HSE06 gives Cs2NaMnH6 [P-3m1, trigonal] (spins parallel) a net spin moment of 0.20 μB/atom.
PBEsol predicts that Sc2PbZrO6 [R3] has a harmonic mean of the directional hole effective masses of 8.385 m_e and a median optical excitation energy of 6.642 eV.
r²SCAN predicts that MgPd6Al [P4/mmm, tetragonal] has a ρ_calc of 9.641 g/cm^3, an average nearest-neighbor distance ⟨d_NN⟩ of 2.724 angstrom, an a of 3.929 angstrom, a lattice parameter c of 7.697 angstrom and a mean Al-site bond distance (CN = 12) of 2.730 angstrom.
SevenNet-l3i5 (machine-learned potential) predicts that Pd7Au2 [P-31m, trigonal] has a bulk elastic modulus of 160 GPa.
vdW-DF3-opt1 gives Hf3Bi2Sb [Cmcm, orthorhombic] a D(E) averaged from about 0.4 eV below to about 0.4 eV above E_F of 0.531 states/eV per atom.
SCAN predicts that hexagonal WC [P-6m2, hexagonal] has an E_f of -0.11 eV per atom. In experiments on WC (P-6m2), the formation enthalpy is -38.1 kJ/mol (hexagonal, 298 K, error above 10%).
LDA gives α-O [C2/m, monoclinic] (started as C2/c) a bulk elastic modulus of 8 GPa. In experiments on it, the bulk modulus is 3.6 GPa (at 8 K, from the isothermal compressibility).
PBEsol predicts that RbPbBi [P6_3mc, hexagonal] has a bulk elastic modulus of 19 GPa.
AM05 gives YTaGe [P4/nmm, tetragonal] a volume per atom of 20.5 Å3/atom.
MACE-MPA-0 (machine-learned potential) predicts that Ca4ZnSe5 [R-3m] has an E_f of -1.68 eV per atom.
r²SCAN gives Cr11Si5 [Pm-3m, cubic] (remark: doubtful) an E_f of -0.10 eV per atom.
r²SCAN predicts that Ag2HgGeS4 [I-42m, tetragonal] has a harmonic mean of the directional hole effective masses of 0.266 m_e.